Task: estimate the HSE06@PBE result for CdSnO3 (C2/m) (-1% biaxial strain in the (010) plane).
Answer: calculated smallest valence-to-conduction band gap at the same k-point 2.088 eV
As measured, unstrained CdSnO3 (Pnma) has an optical gap of 3.0 eV (at an unstated temperature).

Q: What does HSE06@PBE give for beta-Si3N4 ((0001) plane strained biaxially by +2%, remaining dimensions unchanged)?
A: The calculated smallest valence-to-conduction band gap at the same k-point is 5.994 eV.
In experiments on unstrained Si3N4 (Fd-3m), the band gap is 4.85 eV (powder, soft X-ray emission and absorption).

Q: What does WC give for GaBN2 (P-6m2)?
A: The calculated smallest valence-to-conduction band gap at the same k-point is 1.738 eV.

Task: estimate the PBE0@PBE result for Ge2COS (Cc, No. 9) ((001) plane strained biaxially by +1.5%).
Answer: calculated smallest valence-to-conduction band gap at the same k-point 3.158 eV

Q: What does HSE06@PBE give for WZnSr2O6 (Fm-3m, No. 225)?
A: The calculated smallest valence-to-conduction band gap at the same k-point is 4.849 eV.

Task: estimate the PBE result for a 2D form of BiScSb2Se2Te4 (uniaxial strain εxx = +1.5%, x ∥ shortest lattice vector).
Answer: calculated smallest valence-to-conduction band gap at the same k-point 1.056 eV

Task: estimate the WC result for Zn5S4Te (R3m) (remark: doubtful: the gap is so narrow that the bands may be crossed or inverted).
Answer: calculated smallest valence-to-conduction band gap at the same k-point 0.088 eV

Q: What does GW (G0W0 from PBE) give for ZnMgO2 (R3m, No. 160)?
A: The calculated smallest valence-to-conduction band gap at the same k-point is 3.223 eV.
As measured, ZnMgO2 (alloy, P63mc) has a band gap of 4.5 eV (film).

Task: estimate the LAK result for Ge2SnTiO6 (Amm2).
Answer: calculated smallest valence-to-conduction band gap at the same k-point 2.571 eV

Task: estimate the HSE06@PBE result for AlGa2LuO6 (Cm, No. 8) (pressurized to 3 GPa).
Answer: calculated smallest valence-to-conduction band gap at the same k-point 4.915 eV

Q: What does PBEsol give for SnGe2SiO8 (Pm, No. 6) (uniaxial [010] strain of -1.5%)?
A: The calculated smallest valence-to-conduction band gap at the same k-point is 1.842 eV.

Q: What does HSE06 give for a sheet of NiO2 (-1.5% biaxial strain in its plane) (remark: doubtful: the step to a band edge, which was taken from another method's bands, may not hold here)?
A: The calculated smallest valence-to-conduction band gap at the same k-point is 3.394 eV.

Task: estimate the HSEsol result for HfO2 (P42/nmc).
Answer: calculated smallest valence-to-conduction band gap at the same k-point 6.309 eV
Measurements on HfO2 (phase not stated) find a smallest direct gap of 5.9 eV.

Q: What does r2SCAN give for GaInY2S6 (P-6m2, No. 187) (pressurized to 4.5 GPa)?
A: The calculated smallest valence-to-conduction band gap at the same k-point is 0.918 eV.

Q: What does LDA give for BiInGa2O6 (R3)?
A: The calculated smallest valence-to-conduction band gap at the same k-point is 2.432 eV.

Task: estimate the HSE06 result for YCsO2 (P63/mmc, No. 194).
Answer: calculated smallest valence-to-conduction band gap at the same k-point 4.529 eV

Q: What does HSE06@PBE give for Au3K3Sb2 (R-3m, No. 166) (uniaxial [0001] strain of -0.75%)?
A: The calculated smallest valence-to-conduction band gap at the same k-point is 1.546 eV.

Task: estimate the SCAN result for SnHfSrPbO6 (Pmmm, No. 47) (pressurized to 3 GPa).
Answer: calculated smallest valence-to-conduction band gap at the same k-point 3.830 eV

Task: estimate the PBE result for AlGaAsP (Pm, No. 6) (-4.5% uniaxial deformation along [010], cell otherwise fixed).
Answer: calculated smallest valence-to-conduction band gap at the same k-point 0.987 eV

Q: What does LAK give for YPb2BiO6 (Fm-3m)?
A: The calculated smallest valence-to-conduction band gap at the same k-point is 2.476 eV.

Task: estimate the HSE06 result for Cd4Mg2Se3Te3 (P3m1, No. 156) (uniaxial [11-20] strain of -2.4%).
Answer: calculated smallest valence-to-conduction band gap at the same k-point 1.239 eV

Task: estimate the PBE result for AuNaO (Cmme, No. 67).
Answer: calculated smallest valence-to-conduction band gap at the same k-point 1.654 eV

Task: estimate the LDA result for wurtzite CdTe (P63mc, No. 186).
Answer: calculated smallest valence-to-conduction band gap at the same k-point 0.703 eV
When CdTe (P63mc) is measured, the band gap is 1.47 eV (film, UV-Vis absorption).

Task: estimate the PBEsol result for 4H-C (uniaxial [0001] strain of -0.8%).
Answer: calculated smallest valence-to-conduction band gap at the same k-point 5.196 eV
As measured, unstrained C (diamond) has a smallest direct gap of 7.3 eV (E0' transition).

Q: What does GW (G0W0 from PBEsol) give for CdCaF4 (P4/mmm, No. 123)?
A: The calculated smallest valence-to-conduction band gap at the same k-point is 7.169 eV.

Task: estimate the HSE06 result for AgInSi2O6 (I-42m, No. 121) (pressurized to 12 GPa).
Answer: calculated smallest valence-to-conduction band gap at the same k-point 2.975 eV

Q: What does LAK give for SrZrO3 (R3m)?
A: The calculated smallest valence-to-conduction band gap at the same k-point is 4.507 eV.

Q: What does HSE06@PBE give for α-Ge3N4?
A: The calculated smallest valence-to-conduction band gap at the same k-point is 3.762 eV.

Q: What does LDA give for rhombohedral In2O3?
A: The calculated smallest valence-to-conduction band gap at the same k-point is 1.198 eV.
In the lab, In2O3 (cubic, Ia-3) shows a band gap of 2.8 eV.

Task: estimate the HSE06@PBE result for Al3P2As (P3m1) (+0.5% uniaxial strain along [0001]).
Answer: calculated smallest valence-to-conduction band gap at the same k-point 3.243 eV

Q: What does PBE0@PBE give for GeBi2Sb2Se7 (P3m1, No. 156) (remark: doubtful: the step to a band edge, which was taken from another method's bands, may not hold here)?
A: The calculated smallest valence-to-conduction band gap at the same k-point is 0.720 eV.

Q: What does GW (G0W0 from PBE) give for Al2GaScN4 (P3m1, No. 156)?
A: The calculated smallest valence-to-conduction band gap at the same k-point is 4.239 eV.